1. L12 TaRh₃: RPBE unit-cell edge length a 3.913 Å [measured: a = 3.86 Å]
2. YbIn3 (Pm-3m): optB88-vdW unit-cell edge length a 4.648 Å [measured: a = 4.611 Å (diffraction)]